DFT results

Ni₂Al in No. 36 by MACE-MPA-0 (machine-learned potential) (remark: without LO-TO splitting) → top zone-centre optical mode 344 cm⁻¹
Ga₂TeS in No. 186, +2.4% biaxial strain in the (0001) plane by MACE-MPA-0+D3(BJ) (machine-learned potential) (remark: without LO-TO splitting) → top zone-centre optical mode 275 cm⁻¹
Ni₂Cu₂Al in No. 139, -1% biaxial strain in the (001) plane by EAM (force field) (remark: without LO-TO splitting) → top zone-centre optical mode 283 cm⁻¹
Zr₅AlC₂ in No. 187 by PET-OMAD-S (machine-learned potential) (remark: without LO-TO splitting) → top zone-centre optical mode 560 cm⁻¹
AuCoO2 in R-3m by PBEsol (remark: without LO-TO splitting) → top zone-centre optical mode 638 cm⁻¹
InGa2P2As in Imm2 by r²SCAN (remark: without LO-TO splitting) → top zone-centre optical mode 368 cm⁻¹
NaLiH4O2BrI in Pm by LDA (remark: without LO-TO splitting) → top zone-centre optical mode 3302 cm⁻¹
In2Sc3N5 in R3m, on the lattice of Ga2Sc3N5 by PBEsol (remark: without LO-TO splitting) → top zone-centre optical mode 764 cm⁻¹
hexagonal-diamond Ge in P63/mmc, +4.5% shear strain between [0001] and [11-20] by r²SCAN (remark: without LO-TO splitting) → top zone-centre optical mode 295 cm⁻¹ [observed: unstrained Ge (4-layer polytype, P63/mmc): highest zone-centre phonon 299 cm⁻¹ (powder, Raman)]
AlB₄N₅ in No. 119, at 10 GPa by PBEsol (remark: without LO-TO splitting) → top zone-centre optical mode 1220 cm⁻¹
Y2CuGa in Fm-3m by PBEsol (remark: without LO-TO splitting) → top zone-centre optical mode 164 cm⁻¹
SnPb₂SiO₈ in No. 12 by r²SCAN (remark: without LO-TO splitting) → top zone-centre optical mode 740 cm⁻¹
LiLuS2 in I41/amd by PBEsol (remark: without LO-TO splitting) → top zone-centre optical mode 298 cm⁻¹
β-PtO2 in Pnnm, -4.5% uniaxial strain along [001] by PBEsol (remark: without LO-TO splitting) → top zone-centre optical mode 703 cm⁻¹ [observed: unstrained PtO2 (α, P-3m1): highest zone-centre phonon 560 cm⁻¹ (Eg, highest of Raman-active modes only, Raman scattering)]
Lu₃Y₂GaN₆ in No. 187 by MACE-MPA-0 (machine-learned potential) (remark: without LO-TO splitting) → top zone-centre optical mode 659 cm⁻¹
CaAl2Si2O8 in P-3 by PET-OMAD-S (machine-learned potential) (remark: without LO-TO splitting) → top zone-centre optical mode 1146 cm⁻¹
Na₃TeF in No. 221 by LDA (remark: without LO-TO splitting) → top zone-centre optical mode 268 cm⁻¹
Hf₃ZrMo₂N₆ in No. 187 by PBEsol (remark: without LO-TO splitting) → top zone-centre optical mode 626 cm⁻¹
Hf2PdCu3 in P4mm by PBEsol (remark: without LO-TO splitting) → top zone-centre optical mode 201 cm⁻¹
NbNi₂ in No. 227 by SG4 (remark: without LO-TO splitting) → top zone-centre optical mode 399 cm⁻¹
PbSi₃Ge₄ in No. 160 by PET-MAD-S 1.6 (machine-learned potential) (remark: without LO-TO splitting) → top zone-centre optical mode 398 cm⁻¹
Mg₄SeTe₃ in No. 160 by PBEsol (remark: without LO-TO splitting) → top zone-centre optical mode 302 cm⁻¹
MgPt in P4/mmm by HSEsol (remark: without LO-TO splitting) → top zone-centre optical mode 278 cm⁻¹
CmNi₂ in No. 227 by r²SCAN (remark: without LO-TO splitting) → top zone-centre optical mode 255 cm⁻¹
CuAgZnSiSe4 in I-4 by r²SCAN (remark: without LO-TO splitting) → top zone-centre optical mode 399 cm⁻¹
titanite-type CaGe2O5 in C2/c, +2% biaxial strain in the (001) plane, other dimensions held by r²SCAN (remark: without LO-TO splitting) → top zone-centre optical mode 846 cm⁻¹
In6N3PAs2 in P31m, at 6 GPa by PBEsol (remark: without LO-TO splitting) → top zone-centre optical mode 522 cm⁻¹
La₆Ga₂NO in No. 225 by PET-OMAD-S (machine-learned potential) (remark: without LO-TO splitting) → top zone-centre optical mode 348 cm⁻¹
CoFBr in No. 11, on the lattice of CoFCl by r2SCAN+rVV10 (remark: without LO-TO splitting) → top zone-centre optical mode 380 cm⁻¹
MgSc₂InN in No. 123 by HSE06 (remark: without LO-TO splitting) → top zone-centre optical mode 480 cm⁻¹
MgCdO₂ in No. 122, at 12 GPa by r²SCAN (remark: without LO-TO splitting) → top zone-centre optical mode 637 cm⁻¹
AsPO4 in Cmcm by r²SCAN (remark: without LO-TO splitting) → top zone-centre optical mode 1089 cm⁻¹